Crystal & Symmetry & measured & Method & Remark & Result \\
\hline
orthorhombic B1 U1 & Amm2 & - & r2SCAN & - & largest atomic moment 0.95 μB; magnetisation 0.10 T; size of the spin polarisation at Fermi level 19 %; lead of parallel spins over the best other order 7 meV per magnetic atom \\
cubic Co3 F8 Li2 & P4$_3$32 & - & r2SCAN+U & the magnetic order is undecided & largest atomic moment 2.63 μB; magnetisation 0.70 T \\
tetragonal As2 Mn2 Sr1 & I4/mmm & As2 Mn2 Sr1 (trigonal CaAl2Si2-type, P-3m1): ordered moment = 3.6 μB (for Mn, neutron diffraction) & r2SCAN & - & largest atomic moment 3.88 μB; magnetisation 0.00 T; lead of parallel spins over the best other order -444.6 meV per magnetic atom \\
monoclinic iron(III) selenide (Fe$_2$Se$_3$) & C2/m & - & r2SCAN & - & largest atomic moment 3.10 μB; magnetisation 0.00 T; lead of parallel spins over the best other order -458 meV per magnetic atom \\
triclinic LaNiCm$_2$O$_6$ & P$\bar{1}$ & - & r2SCAN & - & largest atomic moment 6.24 μB; magnetisation 0.00 T; lead of parallel spins over the best other order -38 meV per magnetic atom \\
tetragonal Cr1 Mo1 O4 & I4$_1$md & - & r2SCAN & - & largest atomic moment 2.39 μB; magnetisation 0.74 T; lead of parallel spins over the best other order 5 meV per magnetic atom \\
tetragonal F1 Mn2 P2 Rb3 & I4/mmm & - & r2SCAN & - & largest atomic moment 3.87 μB; magnetisation 0.00 T; lead of parallel spins over the best other order -453 meV per magnetic atom \\
monoclinic F8 Mn1 Ni1 & C2/m & - & r2SCAN+U & the magnetic order is undecided & largest atomic moment 2.35 μB; magnetisation 0.00 T; size of the spin polarisation at Fermi level 0.0 %; lead of parallel spins over the best other order -46 meV per magnetic atom \\
rhombohedral Fe3 Sb2 Ti2 & R3m & - & r2SCAN & - & largest atomic moment 1.53 μB; magnetisation 0.00 T; size of the spin polarisation at Fermi level 0.0 %; lead of parallel spins over the best other order -37 meV per magnetic atom \\
monoclinic F5 Ni1 O1 V1 & Pc & - & r2SCAN+U+rVV10 & - & largest atomic moment 1.73 μB; magnetisation 0.00 T; lead of parallel spins over the best other order -11 meV per magnetic atom \\
orthorhombic Cl5 Ti1 Tl2 & Cmmm & - & r2SCAN & - & largest atomic moment 0.77 μB; magnetisation 0.05 T; size of the spin polarisation at Fermi level 71 %; lead of parallel spins over the best other order 0.0 meV per magnetic atom \\
monoclinic strontium ferrate(IV) (SrFeO$_3$) & C2/m & SrFeO3 (Pm-3m): saturation moment per atom = 0.7 μB (in a saturating field, 4 K, pulsed-field magnetization along [111]); SrFeO3 (cubic perovskite, Pm-3m): ordered moment = 2.7 μB (for Fe, spiral order, near-stoichiometric oxygen) & r2SCAN+U & - & largest atomic moment 3.74 μB; magnetisation 0.00 T; lead of parallel spins over the best other order -23 meV per magnetic atom \\
LiMnF5 & I-4 & - & r2SCAN+U & - & largest atomic moment 2.44 μB; magnetisation 0.00 T; lead of parallel spins over the best other order -9 meV per magnetic atom \\
monoclinic Au1 Cr2 Li1 O4 & Cm & - & r2SCAN+U & - & largest atomic moment 2.41 μB; magnetisation 0.00 T; lead of parallel spins over the best other order -21 meV per magnetic atom \\
TlCrCl3 & P3121 & - & r2SCAN+U & - & largest atomic moment 3.48 μB; magnetisation 0.38 T; lead of parallel spins over the best other order 64 meV per magnetic atom \\
orthorhombic Mn1 O5 Se2 & Fdd2 & - & r2SCAN+U & - & largest atomic moment 4.18 μB; magnetisation 0.00 T; lead of parallel spins over the best other order -5 meV per magnetic atom \\